[PBEsol, Reuss's bound at 300 K] 9R-Si: PBEsol Reuss bulk modulus KR at 300 K = 92.1 GPa; vs measured: Si (Fd-3m): bulk modulus = 98 GPa (isothermal)
[PBEsol, Reuss's bound at 300 K] Ag4Zn [I4/m]: PBEsol Reuss bulk modulus KR at 300 K = 107.1 GPa
[PBEsol, Reuss's bound at 300 K] KNa4Ca4(AsO4)4F [I-4, #82]: PBEsol Reuss bulk modulus KR at 300 K = 59.6 GPa
[PBEsol, Reuss's bound at 300 K] zircon-type YAsO4 [I41/amd]: PBEsol Reuss bulk modulus KR at 300 K = 127.3 GPa; vs measured: bulk modulus = 142 GPa (zircon, powder, 300 K, high-pressure XRD)
[PBEsol, Reuss's bound at 300 K] CoNi4Be8 [R-3m]: PBEsol Reuss bulk modulus KR at 300 K = 169.8 GPa
[PBEsol, Reuss's bound at 300 K] takedaite (Ca3(BO3)2): PBEsol Reuss bulk modulus KR at 300 K = 75.9 GPa
[PBEsol, Reuss's bound at 300 K] UCoC2 [P4/nmm, #129]: PBEsol Reuss bulk modulus KR at 300 K = 267.7 GPa
[PBEsol, Reuss's bound at 300 K] MnNiAl2 [P4/mmm, #123]: PBEsol Reuss bulk modulus KR at 300 K = 147.6 GPa